DFT results

* wurtzite-derived Mg2PN3: GGA-PBEsol volume per atom 11 Å³ per atom; vs experimental value: volume = 10.87 Å³/atom (diffraction)
* Al3AsSb2 [P-4m2]: r²SCAN+rVV10 theoretical direct band gap 1.075 eV
* W10CuAg [Immm]: HISS electronic density of states near the Fermi level (within about 0.4 eV) 0.486 states/eV per atom, W5Ag–W5Cu mixing energy (Cmmm endmembers as reference) 0.194 meV per atom
* WCuIrRh [I-4m2]: PBEsol+DMFT largest lasting magnetic moment of any d shell in the paramagnetic regime 0.000 μ_B, maximum short-time (τ = 0) d-shell moment 1.233 μ_B, ratio of the quasiparticle effective mass to the band mass 1.032
* VZn3 [Fm-3m]: r²SCAN density ρ 7.265 g/cm³, mean NN distance 2.637 Å, unit-cell parameter a 6.090 Å, mean Zn-site bond distance (CN = 12) 2.773 Å
* InFeF6 [P-1]: r²SCAN+rVV10 formation energy from the elements -2.7 eV/atom
* GaAl2PSb2 [P3m1]: GGA-PBEsol (remark: without LO-TO splitting) top zone-centre optical mode 410 cm⁻¹
* Hf2Ti3MoN6 [P-3m1]: r²SCAN theoretical band gap 0.0 eV
* Cd2Fe3Si [R-3m], (0001) biaxial strain, ε = +0.8%: GGA-PBEsol volume per atom 14 Å³ per atom
* AgInSe2 [Pmn21]: PET-OMat-S (machine-learned potential) volume per atom 29 Å³ per atom; vs experimental value: AgInSe2 (I-42d): volume = 27.27 Å³/atom (diffraction)
* LiVCoAl [F-43m]: PET-OMat-S+D3(BJ) (machine-learned potential) volume per atom 11 Å³ per atom
* ordered Zr0.5Ti2.5ZnIn2 [I4mm]: PET-OMat-S (machine-learned potential) transverse wave speed cT in a polycrystalline solid 2.598 km/s, ΘD (elastic) 325.9 K